Calculated properties

compound; symmetry; case; expt.; functional; mean atomic volume [A^3/atom]
beta-Mg3As2; P-3m1; -; Mg3As2 (Pn-3m): volume = 22.70 Å³/atom (diffraction); PBEsol+SOC; 21.0
orthorhombic InBAsSb; Pmm2; -; -; r²SCAN; 22.9
orthorhombic GeSi₂C₂Sn; Imm2; P = 3 GPa; -; GGA-PBEsol; 14.6
orthorhombic Ge₂N₂O; Cmc2₁; -0.5% strain applied along the [001] axis; unstrained Ge2N2O (Cmc21): volume = 13.68 Å³/atom (diffraction); MACE-MPA-0 (machine-learned potential); 14.1
cubic Fe; Im3̄m; alternating spin-up and spin-down (001) planes; Fe (Im-3m): volume = 11.77 Å³/atom (300 K, diffraction); LDA; 9.8
MoSSe; P-3m1; -; -; PBE+rVV10L; 19.5
cubic SrBaDySbO₆; F4̄3m; -; -; GGA-PBE; 15.2
tetragonal TaO₂F; P4/mmm; -1.2% strain applied along the [001] axis; -; PET-MAD-S 1.6 (machine-learned potential); 15.0
tetragonal indium gallium aluminum nitride (In₂GaAlN₄); I4̄; (001) in-plane biaxial strain of -1.5%; -; PBE+D3; 13.2
hexagonal Ag₂CuAl intermetallic; P6̄m2; P = 4 GPa; -; PET-OMAD-S (machine-learned potential); 14.6
half-Heusler TiCoSb; F4̄3m; -2.4% strain applied along the [110] axis; -; LAK; 17.1
trigonal mercury zinc selenide (HgZnSe₂); P3m1; -2% strain applied along the [0001] axis; -; Stillinger-Weber (force field); 25.0
FePtNi2; Pmm2; -1.5% biaxial strain in the (001) plane; -; EAM (force field); 11.6
hexagonal zirconium carbide (ZrC); P6₃/mmc; NiAs-type input structure; ZrC (Fm-3m): volume = 12.98 Å³/atom (298 K, diffraction); GGA-PBE; 13.8
orthorhombic tantalum tungsten molybdenum sulfide (TaW₂MoS₈); Pmm2; -1% strain applied along the [100] axis; -; rev-vdW-DF2; 18.1
orthorhombic barium copper chromium fluoride (Ba₂CuCrF₈); Fmmm; (100) in-plane biaxial strain of +0.75%; -; PET-OMat-S (machine-learned potential); 17.5
trigonal In₂AlBi₃ intermetallic; P3m1; -; -; GGA-PBEsol; 35.9
trigonal WTiS₂Se₂; P3m1; P = 6 GPa; -; vdW-DF-cx; 17.7
Ag2Se; Pn-3m; at 1 GPa; Ag2Se (P212121) at ambient pressure: volume = 19.80 Å³/atom (diffraction); PBEsol+D3(BJ); 27.6
RuNi3Si8; Cmmm; -; -; SevenNet-0 (machine-learned potential); 13.8
tetragonal RbBr₂I; P4/mmm; -; -; PET-MAD-S 1.6 (machine-learned potential); 57.1
δ2-MoN; -; -; MoN (P63mc): volume = 10.01 Å³/atom (diffraction); LDA; 9.7
monoclinic HfTaS₂Se₂; Pm; -; -; PBE+D3(BJ); 21.1
tetragonal lanthanum silver antimonide (LaAgSb₂); P4/nmm; (100) in-plane biaxial strain of +2.4%; -; GGA-PBEsol; 26.2